Computed values

lanthanum mononitride (LaN) (space group P63/mmc, hexagonal); r2SCAN; cell volume per atom 21.5 Å^3/atom [experimental value: LaN (Fm-3m): volume = 18.30 Å³/atom (diffraction)]
YPd (space group Cmcm, orthorhombic); HSE06; lowest zone-center optical phonon frequency (negative if imaginary) 91.67 cm⁻¹
BeGaAlSe4 (space group I-4, tetragonal), (001)-plane biaxial strain: -1.6%; WC; ΔE vs. the undeformed cell 2.961 meV per atom; average in-plane stress (tensile positive) -1.305 GPa
SrLaZn2Ga2 (space group P-3m1); PBEsol; cell volume per atom 23.3 Å^3/atom